PdS (P63/mmc) by GGA-PBE → mean atomic volume 16.5 Å³ per atom; vs experiment: PdS (P42/m): volume = 17.07 Å³/atom (diffraction)
β-Si3N4 (P6_3/m), uniaxially strained by +2.25% along [0001] by non-SCC DFTB (tight binding) → mean atomic volume 10.6 Å³ per atom; vs experiment: unstrained Si3N4 (P63/m): volume = 10.42 Å³/atom (diffraction)
GeSi2O6 (C222) by rSCAN → mean atomic volume 14.6 Å³ per atom
WSiO4 (I4_1md) by MACE-MPA-0 (machine-learned potential) → mean atomic volume 10.2 Å³ per atom
WMoSe4 (P-6m2), at 4.5 GPa by rev-vdW-DF2 → mean atomic volume 19.1 Å³ per atom
IrPdNi2Si2Ge2 (Pm), (001) plane strained biaxially by -1.5% by GGA-PBEsol → mean atomic volume 13.6 Å³ per atom
CuTlSe2 (I-42d) by GGA-PBE → mean atomic volume 26.7 Å³ per atom; vs experiment: volume = 24.81 Å³/atom (diffraction)
PbHgTe2 (R3m), (0001) plane strained biaxially by +3.6% by PBE+D3(BJ) → mean atomic volume 39.0 Å³ per atom